We ran DFT (PBE) on Mn substituting for Mo in Mo [Im-3m] (1 in 32) (remark: doubtful) and found that its substitution energy is 0.4 eV.
We ran HSE06@PBE on the α-quartz germania (0001) surface (9.5 Å thick film) and found that its electron affinity is 4.2 eV.
When neutral N_i in HfWN2 (hafnium tungsten nitride) [P-6m2, No. 187] (36-atom supercell, referenced to the pure elements) is calculated with PET-OMat-S (machine-learned potential), the ΔEf is 3.0 eV.
We ran SevenNet-l3i5+D3(BJ) (machine-learned potential) on neutral Al_i in aluminium sulfide [R-3c, No. 167] (Al-rich limit, 30-atom supercell) and found that its ΔEf is 1.6 eV.
We ran MACE-MPA-0 (machine-learned potential) on In2Ga2As3Sb [Amm2] and found that its modulus of rigidity (Hill average) is 22.77 GPa, its polycrystalline Young's modulus (Hill) is 59.36 GPa, its Hill-averaged Poisson ratio is 0.303, its calculated Vickers hardness (empirical relation) is 3.439 GPa, its aggregate compressional wave velocity VP is 3.919 km s⁻¹ and its vt (polycrystal) is 2.082 km s⁻¹.
When P_C in Zr3HfCN3 [P3m1, No. 156] (1 out of 4) is calculated with r2SCAN meta-GGA, the substitution energy is 1.2 eV.
We ran DFT (PBEsol) on a neutral Au vacancy in Au [Fm-3m] (27-atom cell) and found that its near-Fermi-level density of states (DOS, window half-width ≈ 0.4 eV) is 0.245 states/eV per atom.
When NaCl-type lithium iodide is calculated with SevenNet-0+D3(BJ) (machine-learned potential), the average volume per atom is 25 Å³/atom. As measured, LiI (Fm-3m) has a volume of 27.00 Å³/atom (diffraction).